Compound  Space group  System  Functional  Remark  Calculated band gap [eV]  experiment
IrGe  Pnma  -1% biaxial strain in the (001) plane  TPSS  -  0.00  unstrained IrGe (Pnma): band gap = 0 eV (a metal, no gap)
InGaS3  Cm  -  HSE06@PBE  -  1.91  InGaS3 (P61): band gap = 2.73 eV (imaging spectroscopic ellipsometry)
Ni5Cu3In4  P3m1  -1% uniaxial strain along [0001]  LDA  -  0.00  -
MoNbS$_4$  No. 187  -  PBEsol+SOC  -  0.00  -
Ga$_2$SSe  No. 164  P$\bar{3}$m1 configuration, 0% heteroatomic pairs  PBE0@PBE  -  2.61  -
O$_6$Sn$_5$Zn  -  nanosheet  HSE06@PBE  -  3.53  -
Ba$_2$HfO$_6$Pb  No. 123  -  GGA-PBE  -  0.27  -
MoO$_2$  No. 227  with the lattice vectors of MnO$_2$  r²SCAN  doubtful: two programs disagree under PBEsol  0.00  -